First-principles data

| compound | symmetry | system | method | remark | enthalpy of formation [eV/atom] | experiment |
|---|---|---|---|---|---|---|
| Ni3Cu2Co2 | C2/m, no. 12 | - | MS1 | doubtful: it includes the strain energy of another functional's geometry | 0.02 | - |
| Ni5Al3 | P3m1 | spins ferromagnetic | optPBE-vdW | - | -0.15 | - |
| Zr6FeCd5 | Immm, no. 71 | - | SevenNet-l3i5 (machine-learned potential) | - | -0.11 | - |
| Zr4B2SbS | P-6m2, no. 187 | - | hybrid DFT (HSE06) | - | -1.10 | - |
| K2AgRhCl6 | Fm-3m, no. 225 | - | DFT (PBEsol) | - | -1.18 | - |
| Sr2RuFeSe6 | C2/m, no. 12 | - | DFT (r2SCAN) | not the ground state; doubtful: it includes the strain energy of another functional's geometry | -0.87 | - |
| HfVF6 | I4/mmm | - | DFT (r2SCAN) | - | -3.74 | - |
| W2MoSe2Te4 | P3m1 | - | rVV10 | - | -0.17 | - |
| BaNi3Si | P4/nmm, no. 129 | - | DFT (PBEsol) | - | -0.16 | - |
| Ti6NiPt | Pm-3, no. 200 | - | hybrid DFT (HSE06) | - | -0.40 | - |
| Gd6Pd7Cd | R-3 | - | PBE+U | - | -0.77 | - |
| CdSr2MnO5 | Immm, no. 71 | - | DFT (PBEsol) | not the ground state | -2.01 | - |
| PbSiO4 | F-43m, no. 216 | - | DFT (LDA) | doubtful: it includes the strain energy of another functional's geometry | -1.76 | - |
| Pt3Hg5 | Cmmm, no. 65 | - | hybrid DFT (HSE06) | doubtful: it includes the strain energy of another functional's geometry | -0.02 | - |
| Cu2CdHfSe4 | Aem2, no. 39 | - | SevenNet-0 (machine-learned potential) | - | -0.55 | - |
| Mg5Ag3 | Cmmm, no. 65 | - | DFT (PBEsol) | - | -0.18 | - |
| MgCd2Zn2O5 | C2221 | - | PBEsol+D3(BJ) | doubtful: it includes the strain energy of another functional's geometry | -1.49 | - |
| BaNi2Ga5 | Immm, no. 71 | - | SevenNet-0 (machine-learned potential) | - | -0.43 | - |
| Ba4La4Sb3As | Amm2, no. 38 | - | DFT (r2SCAN) | - | -1.08 | - |
| Ba3SrAu2O | P1, no. 1 | - | optB88-vdW | doubtful: it includes the strain energy of another functional's geometry | -1.31 | - |
| Cu2HgSiS2TeSe | P1 | - | optPBE-vdW | doubtful: it includes the strain energy of another functional's geometry | -0.29 | - |
| NaZnF3 | R3c | - | hybrid DFT (HSE06) | - | -2.65 | NaZnF3 (Pnma): formation enthalpy = -1341 kJ/mol, or -2.779 eV/atom (powder, 298 K, quantitative DTA of the reaction NaF + ZnF2) |
| Zr3CoBi | P21/m, no. 11 | - | hybrid DFT (HSE06) | - | -0.28 | - |
| Cd5Be3S7Te | Cm, no. 8 | - | DFT (PBEsol) | - | -0.66 | - |
| V2Pd3Zn | P4/mmm, no. 123 | - | PET-OMat-S (machine-learned potential) | - | -0.31 | - |
| Re8Ge | I4/mmm | - | DFT (r2SCAN) | - | 0.12 | - |
| MgSbF5 | Immm | - | DFT (LDA) | doubtful: it includes the strain energy of another functional's geometry | -2.91 | - |
| Sc2SbS | R-3m, no. 166 | - | DFT (r2SCAN) | - | -1.58 | - |
| Mo10CuRhAl4 | I-42m, no. 121 | - | SevenNet-0 (machine-learned potential) | - | -0.22 | - |
| PtAl4Pb | P4/mmm, no. 123 | - | hybrid DFT (HSE06) | - | -0.37 | - |
| La6Pt2Au | P-31m, no. 162 | - | DFT (r2SCAN) | - | -0.70 | - |
| Sc4BSb2 | I4/mmm, no. 139 | - | SevenNet-0 (machine-learned potential) | - | -0.83 | - |